Simulation summary

| crystal | space group | case | functional | remark | result | experiment |
|---|---|---|---|---|---|---|
| ordered Ga0.875Al0.125As | Fmm2 | point defect Zn_Ga (site 2 of 3), on 1 of 14 sublattice sites | r²SCAN+D3(BJ)-ATM+SOC | - | computed largest gap near E_F 1.047 eV; computed gap between the highest occupied and lowest unoccupied levels 0.000 eV | - |
| Ga3Al4P7 | R3 | neutral Al vacancy (site 1 of 2), 28-atom cell | SCAN+rVV10 | - | computed largest gap near E_F 1.172 eV; computed gap between the highest occupied and lowest unoccupied levels 0.391 eV | - |
| In7P2Sb5 | P1 | point defect Te_Sb (site 5 of 5), on 1 of 10 sublattice sites | HSE | - | computed largest gap near E_F 0.206 eV; computed gap between the highest occupied and lowest unoccupied levels 0.000 eV | - |
| M-YTaO4 | C2/c | Mo substituting for Y, 1 in 8 | HSE | - | computed largest gap near E_F 3.245 eV; computed gap between the highest occupied and lowest unoccupied levels 3.245 eV; net spin magnetisation per cell 3 μB; largest local magnetic moment (spin contribution) 1.950 μB | undoped YTaO4 (C2/c): band gap = 5.0 eV (transmittance) |
| RbCaVCl6 | P312 | - | GGA-PBEsol | doubtful | computed largest gap near E_F 2.041 eV | - |
| CsTlIn2I4 | P2/m | K substituting for Cs, 1 in 4 | HSE | - | computed largest gap near E_F 2.743 eV; computed gap between the highest occupied and lowest unoccupied levels 2.743 eV | - |
| In4Ga3As3Sb4 | P1 | - | HSE | - | computed largest gap near E_F 0.348 eV; computed gap between the highest occupied and lowest unoccupied levels 0.348 eV | - |
| BaPd2S4 | P21/m | - | GW (G₀W₀@r²SCAN) | - | computed largest gap near E_F 1.754 eV; computed gap between the highest occupied and lowest unoccupied levels 1.754 eV | - |
| In2S3 | Pbam | Se substituting for S (site 2 of 3), 1 in 24 | GW (G₀W₀@r²SCAN) | - | computed largest gap near E_F 2.143 eV; computed gap between the highest occupied and lowest unoccupied levels 2.143 eV | undoped In2S3 (β, I41/amd): band gap = 2.1 eV (indirect) |
| post-perovskite MgSiO3 | - | point defect Mn_Si, on 1 of 6 sublattice sites | DD-RSH-CAM | - | computed largest gap near E_F 5.532 eV; computed gap between the highest occupied and lowest unoccupied levels 5.532 eV; net spin magnetisation per cell 3 μB; largest local magnetic moment (spin contribution) 3.235 μB | undoped MgSiO3 (enstatite, Pbca): band gap = 8.8 eV (300 K, normal-incidence specular reflectance) |
| Sb2SeTe2 | P-1 | neutral point defect V_Sb (next to 1 Se and 5 Te), 30-atom supercell | GGA-PBEsol | - | computed largest gap near E_F 0.276 eV; computed gap between the highest occupied and lowest unoccupied levels 0.000 eV | undoped Sb2SeTe2 (alloy, R-3m): band gap = 0.24 eV (300 K, infrared transmission) |
| Pb6Sn2Se2AsTe5 | Cm | close pair | r²SCAN | - | computed largest gap near E_F 0.354 eV; computed gap between the highest occupied and lowest unoccupied levels 0.000 eV | - |
| La2YScO6 | Pm | neutral point defect V_O (site 6 of 6), 30-atom supercell | HSE | - | computed largest gap near E_F 3.698 eV; computed gap between the highest occupied and lowest unoccupied levels 1.236 eV | - |
| SnSb2Te4 | R-3m | Pb substituting for Sn, 1 in 4 | r²SCAN+rVV10 | - | computed largest gap near E_F 0.410 eV; computed gap between the highest occupied and lowest unoccupied levels 0.410 eV | - |
| HfAuAl | F-43m | Ga substituting for Al, 1 in 16 | GGA-PBEsol | - | computed largest gap near E_F 0.657 eV; computed gap between the highest occupied and lowest unoccupied levels 0.657 eV | - |
| orthorhombic LaYO3 | - | - | PBE0 | - | computed largest gap near E_F 7.055 eV; computed gap between the highest occupied and lowest unoccupied levels 7.055 eV | - |